sellaite (MgF₂), at 7.5 GPa | HSE06@PBE | theoretical minimum direct energy gap 9.871 eV [experimental value: MgF2 (P42/mnm) at ambient pressure: band gap 12.4 eV (reflectance)]
rhombohedral BaTiO₃ [R3m], at 4 GPa | revPBE | theoretical minimum direct energy gap 2.932 eV [experimental value: BaTiO3 (P4mm) at ambient pressure: smallest direct gap 3.05 eV (298 K, optical absorption)]
AsI3 [R-3], +2% uniaxial strain along [1-100], other dimensions held | PBE0@PBE | theoretical minimum direct energy gap 3.538 eV
barium strontium titanium oxide BaSrTi₂O₆ [P4/mmm] | DFT-PBE | theoretical minimum direct energy gap 2.013 eV [experimental value: BaSrTi2O6 (alloy, Pm-3m): smallest direct gap 3.96 eV (film, optical transmittance)]
ordered Ge₀.₂₅Si₀.₇₅C [P3m1] | GFN1-xTB (tight binding) | theoretical minimum direct energy gap 2.361 eV
21R-SiC | AM05 | theoretical minimum direct energy gap 2.826 eV [experimental value: SiC (cubic, F-43m): smallest direct gap 6.0 eV (300 K)]
hexagonal CsMgCl3 [P63/mmc], +0.5% biaxial strain in the (0001) plane | DFT-r2SCAN | theoretical minimum direct energy gap 5.872 eV [experimental value: unstrained CsMgCl3 (P63/mmc): band gap 8.5 eV]
Ga₃TeS₂, 2D form, +1.5% uniaxial strain in its plane, at right angles to a shortest lattice vector | HSE06@PBE | theoretical minimum direct energy gap 2.264 eV
sodium zinc arsenide NaZn₄As₃ [P4/mmm] | PW91 (remark: doubtful: the gap is so narrow that the bands may be crossed or inverted) | theoretical minimum direct energy gap 0.105 eV
cubic antiperovskite Na₃OCl, -1% biaxial strain in the (001) plane | DFT-HSE06 | theoretical minimum direct energy gap 3.831 eV
ordered W₀.₇₅Mo₀.₂₅O₃ [I4mm], at 3 GPa | HSE06@PBE | theoretical minimum direct energy gap 2.018 eV
cubic HfO2 [Fm-3m] | PBE0@PBE | theoretical minimum direct energy gap 6.235 eV [experimental value: HfO2 (monoclinic, P21/c): smallest direct gap 5.61 eV (powder, 300 K, diffuse reflectance)]
LaBiAl2O6 [I-42m], +1.5% biaxial strain in the (001) plane | TPSS | theoretical minimum direct energy gap 2.563 eV
M-YTaO₄ [C2/c] | DFT-PBE | theoretical minimum direct energy gap 4.084 eV [experimental value: band gap 5.0 eV (transmittance)]
NaLiTaNbO₆ [R3], +0.75% biaxial strain in the (0001) plane | DFT-r2SCAN | theoretical minimum direct energy gap 3.475 eV
matlockite (PbFCl) [P4/nmm] | PBE0 | theoretical minimum direct energy gap 5.362 eV [experimental value: band gap 5.2 eV (single crystal, reflection spectroscopy)]
Ruddlesden–Popper Li₂SrNb₂O₇ [I4/mmm], +0.5% uniaxial strain along [001] | DFT (LDA) | theoretical minimum direct energy gap 1.911 eV
wurtzite BN | HSE06@PBE | theoretical minimum direct energy gap 9.927 eV [experimental value: BN (hexagonal (layered), P63/mmc): smallest direct gap 6.42 eV (film, 300 K, photocurrent excitation spectroscopy)]
lead zinc selenide PbZn₄Se₅ [R3m] | DFT-PBE | theoretical minimum direct energy gap 1.187 eV
lanthanum silver hafnium oxide La₂Ag₂Hf₃O₁₀ [I4/mmm] | DFT (LDA) | theoretical minimum direct energy gap 1.784 eV
InBN₂ [Cmm2] | HSE06@PBE | theoretical minimum direct energy gap 1.100 eV
copper gallium indium selenide Cu₂GaInSe₄ [I-4] | DFT-r2SCAN | theoretical minimum direct energy gap 0.327 eV
SnSi₅C₆ [P3m1] | GW (G0W0 from PBEsol) | theoretical minimum direct energy gap 3.197 eV
cesium platinum chloride Cs₂PtCl₆ [Fm-3m], +1.5% uniaxial strain along [001], other dimensions held | HSEsol | theoretical minimum direct energy gap 3.430 eV [experimental value: unstrained Cs2PtCl6 (Fm-3m): optical gap 2.16 eV (powder)]
yttrium indium nitride YInN₂ [R-3m], at 3 GPa | DFT-PBEsol | theoretical minimum direct energy gap 2.046 eV
lanthanum yttrium niobium oxide LaYNb₂O₈ [C2] | HSE06@PBE | theoretical minimum direct energy gap 5.765 eV
ordered W₀.₅Mo₀.₅S₂, 2D form, +0.75% biaxial strain in its plane | DFT-HSE06 | theoretical minimum direct energy gap 2.314 eV
GeSi₄C₇ [P-6], +0.75% shear strain between [11-20] and [1-100] | HSE06@PBE | theoretical minimum direct energy gap 0.783 eV
InBNP [P3m1], -2.4% biaxial strain in the (0001) plane | DFT-HSE06 | theoretical minimum direct energy gap 0.593 eV
CdZnW2O8 [P2], +1.6% uniaxial strain along [001] | DFT-PBEsol | theoretical minimum direct energy gap 2.861 eV
sodium tantalum niobium oxide Na₂TaNbO₆ [R3] | PBE0@PBE | theoretical minimum direct energy gap 5.247 eV
PdSeO₃, 2D form, +1.5% biaxial strain in its plane | DFT-PBEsol | theoretical minimum direct energy gap 1.413 eV